NiAs-type NbS, +3% [1$\bar{1}$00] uniaxial strain by WC => density of states within about 0.2 eV of the Fermi level 0.654 states/eV per atom, mean Fermi velocity 5.220 10⁵ m/s
Mo$_{4}$IrRhCo$_{2}$ (P4/mmm) by LDA => volume 13.3 Å³/atom
ZnAl2SnN4 (I-42m) by GGA-PBEsol => lowest optical phonon at the zone centre (negative if imaginary) 167.7 cm⁻¹, mean electronic relative permittivity 5.869, long-wavelength refractive index (mean over directions) 2.423
CePtSi (P6$_{3}$/mmc), constrained to the CeNiSi lattice by GGA-PBEsol => theoretical band gap 0.00 eV; vs experiment: unstrained CePtSi (I41md): band gap 0 eV (a metal, no gap)
LaSH (P$\bar{6}$m2), at a pressure of 6 GPa by GGA-PBEsol => volume 16.5 Å³/atom
SnGe (Amm2), -1% uniaxial strain along [100] by PBEsol+SOC => density of states within about 0.2 eV of the Fermi level 0.397 states/eV per atom
Pd$_{2}$AuCuSn$_{4}$ (P$\bar{3}$1m) by LDA => theoretical band gap 0.00 eV
Ag$_{3}$Al$_{5}$ (Pmmm) by MACE-MPA-0 (machine-learned potential) => formation energy 0.01 eV/atom
chalcostibite CuSbS$_{2}$, -1.2% [010] uniaxial strain by M06-2X => theoretical smallest direct gap 4.351 eV; vs experiment: unstrained CuSbS2 (Pnma): smallest direct gap 1.6 eV (300 K, optical absorption)
Al5B2N5P2 (R3m) by r2SCAN+rVV10 => formation energy -0.52 eV/atom
MnCo$_{2}$InN (P4/mmm), -1.6% [001] uniaxial strain by r²SCAN => net magnetic moment 1.05 μB/atom
GeSi$_{13}$ (Cm) by WC => hole mass (harmonic mean over directions) 0.211 m_e
Cs$_{2}$LiNF$_{6}$ (Fm$\bar{3}$m), at a pressure of 9 GPa by G0W0+BSE => binding energy of the lowest direct exciton 2.186 eV, energy of the lowest bright exciton 3.722 eV, refractive index at 589 nm with excitons 1.875
CuNbO3 (C2/m), +4.5% uniaxial strain along [100] by mBJ => theoretical band gap 0.67 eV; vs experiment: unstrained CuNbO3 (C2/m): band gap 2.0 eV
InGaS$_{3}$ (Cmc2$_{1}$), +1% [001] uniaxial strain by HSE06+D3(BJ) => theoretical smallest direct gap 2.868 eV; vs experiment: unstrained InGaS3 (P61): band gap 2.73 eV (imaging spectroscopic ellipsometry)
HgMgSe$_{2}$ (Cmc2$_{1}$), constrained to the CdMgSe$_{2}$ lattice by GGA-PBEsol => mean electron effective mass 0.20 m_e